First-principles data

Q: What does r2SCAN+rVV10 give for W₂TiMoSe₈ [Pmm2] (remark: doubtful: two programs disagree under rev-vdW-DF2)?
A: The density is 7.530 g/cm³.

Q: What does r2SCAN give for InGa₃Al₄N₂P₆ [Cm]?
A: The shortest distance from Al to its first shell of neighbours is 2.315 Å and the longest distance from Al to its first shell of neighbours is 2.372 Å.

Task: estimate the r2SCAN result for AlTi₂C [Cmmm].
Answer: energy of formation -0.31 eV/atom

Q: What does PET-OMat-S (machine-learned potential) give for beta-SnS (remark: doubtful: it includes the strain energy of another functional's geometry)?
A: The energy of formation is -0.44 eV/atom.
Measurements on SnS (Pnma) find a formation enthalpy of -24 kcal/mol (298 K).

Task: estimate the HSE06 result for Ba₂GaNbO₆ [Fm3̄m].
Answer: calculated band gap 4.93 eV

Q: What does r2SCAN give for Mg₂ZnAs₂ [Ibam] (remark: doubtful: the gap is so narrow that the bands may be inverted)?
A: The hole mass (harmonic mean over directions) is 0.313 m_e.

Q: What does SCAN give for V₃B₂ [P4/mbm] (+0.8% (001) biaxial strain)?
A: The density of states within about 0.2 eV of the Fermi level is 0.365 states/eV per atom.

Task: estimate the r2SCAN+D3(BJ) result for SnPt2Se6 [C2/m] (+0.5% uniaxial strain along [010]).
Answer: volume 23.4 Å³/atom

Q: What does CHGNet 0.3.0 (machine-learned potential) give for MgCd₂F₆ [P3̄1m] (using the MgZn₂F₆ cell parameters)?
A: The shear modulus (Hill average) is 17.42 GPa, the Young's modulus (Hill average) is 50.17 GPa, the elastic constant C11 is 177.3 GPa, the elastic constant C12 is 152.8 GPa, the elastic constant C13 is 134.7 GPa and the elastic constant C33 is 131.2 GPa.

Q: What does r2SCAN give for In₂VCl₅Br [I4mm]?
A: The volume is 26.4 Å³/atom.

Q: What does rVV10 give for ordered Hf₀.₂₅Zr₀.₇₅Se₃ [Cm] (+1.5% uniaxial strain parallel to [010]) (remark: doubtful: the gap is so narrow that the bands may be inverted)?
A: The mean electron mass is 0.32 m_e.

Task: estimate the HSE06 result for CsIF₂ [P6₃/mmc].
Answer: calculated smallest direct gap 3.914 eV, elastic constant C11 15.57 GPa, elastic constant C12 8.06 GPa, elastic constant C13 9.46 GPa, elastic constant C33 16.13 GPa and elastic constant C44 -0.29 GPa

Task: estimate the BEEF-vdW result for Y₂Co₂In [Immm].
Answer: net moment 0.15 μB/atom

Q: What does PET-OMat-S+D3(BJ) (machine-learned potential) give for SnSSe [Pbcm]?
A: The volume is 30.2 Å³/atom.

Task: estimate the MACE-MPA-0 (machine-learned potential) result for TiMnO₃-II (-0.8% (0001) biaxial strain).
Answer: volume 11.4 Å³/atom
Measurements on unstrained TiMnO3 (R-3) find a volume of 10.89 Å³/atom (diffraction).

Task: estimate the AM05 result for Fe₂PtNi₃ [P4/mmm].
Answer: density of states within about 0.2 eV of the Fermi level 1.051 states/eV per atom, spin polarisation near the Fermi level -51.54 % and largest spin moment on one atom 2.621 μB

Q: What does OFR2 give for TaSn₄S₈Se₂ [P3m1]?
A: The density of states within about 0.4 eV of the Fermi level is 0.175 states/eV per atom.

Task: estimate the PBEsol result for Hf₄C₃ [R3̄m].
Answer: elastic constant C33 348.4 GPa, elastic constant C44 68.86 GPa, Poisson's ratio (Hill average) 0.250, longitudinal speed of sound in a polycrystal 5.099 km/s, transverse speed of sound in a polycrystal 2.945 km/s and elastic Debye temperature 404.9 K

Q: What does HSE12s give for Cu4SiGeTe6 [Cm] (-2.4% biaxial strain in the (100) plane)?
A: The calculated band gap is 0.00 eV.

Q: What does HSE06 give for Hg₃S₂Se [P6₃mc] (P = 2 GPa)?
A: The calculated smallest direct gap is 0.165 eV.

Q: What does PET-OMat-S (machine-learned potential) give for Mo3MnSn2C2 [P3m1] (remark: without LO-TO splitting)?
A: The top optical phonon is 572 cm-1.

Q: What does HSEsol give for TlHBr₂ [I4/mcm] (+1.5% shear deformation between [110] and [001])?
A: The calculated band gap is 3.31 eV.

Task: estimate the PBEsol result for CaMn₃SiGe₃O₁₂ [R3̄] (remark: not the ground state; without LO-TO splitting).
Answer: top optical phonon 725 cm-1

Task: estimate the PBEsol result for Hg₃BeS₂Se₂ [Cmm2] (remark: doubtful: two programs disagree under PBEsol).
Answer: extinction coefficient at 589 nm 1.018